Computed values

GGA-PBE run on orthorhombic W2Ag (Fmmm) finished: cell volume per atom = 16.6 Å3/atom
GGA-PBEsol run on Ga3P2Sb (I-4m2) finished: unit-cell edge length a = 4.006 Å, c = 16.96 Å, mass density = 4.794 g/cm³, mean distance to the closest neighbouring atom = 2.423 Å, minimum first-shell coordination distance d_min of Ga = 2.392 Å, longest center-to-vertex distance in the Ga coordination polyhedron = 2.579 Å
rev-vdW-DF2 run on trigonal Ge2SbGaTe5 (P3m1), +0.75% biaxial strain parallel to (0001) finished: cell volume per atom = 28.5 Å3/atom
rev-vdW-DF2 run on trigonal Mo2PtSe2Te4 (P3m1) finished: mean density of states in a window of roughly ±0.2 eV centred on E_F = 0.456 states/eV per atom
GW (G₀W₀@PBE) run on trigonal CdMgSSe (P3m1) finished: calculated smallest direct gap = 2.741 eV
GGA-PBE run on tetragonal Mo9PtTiCu (P4mm) finished: mean density of states in a window of roughly ±0.4 eV centred on E_F = 0.827 states/eV per atom
CHGNet 0.3.0 (machine-learned potential) run on rutile HfO2, uniaxial [110] strain of +2% finished: cell volume per atom = 12.9 Å3/atom [experiment: unstrained HfO2 (P21/c): volume = 11.53 Å³/atom (diffraction)]
GGA-PBEsol run on triclinic KMoS2 (P-1), uniaxial [100] strain of +2% finished: unit-cell edge length a = 6.891 Å, lattice parameter b = 6.892 Å, c = 7.445 Å, mass density = 4.306 g/cm³, mean distance to the closest neighbouring atom = 2.547 Å, minimum first-shell coordination distance d_min of S = 2.359 Å